| Compound | Space group | System | Functional | Remark | CBM depth below vacuum [eV] | experimental value |
|---|---|---|---|---|---|---|
| In5NP4 | R3m | (11-20) surface, 6.1 Å film | r²SCAN+D3(BJ)-ATM | - | 4.3 | - |
| Cs₂I₆Po(111) | Fm3̄m | 20.3 Å slab | DFT (LDA) | - | 4.5 | - |
| Se₂Zr | P6₃mc | two-dimensional crystal, 4 ML | r²SCAN+rVV10 | doubtful | 5.4 | Se2Zr (P-3m1): electron affinity = 5.02 eV ((001) face, photoemission threshold minus known band gap) |
| H₂HfTe(112̄0) | R3m | 7.1 Å slab | DFT-HSE06 | - | 3.6 | - |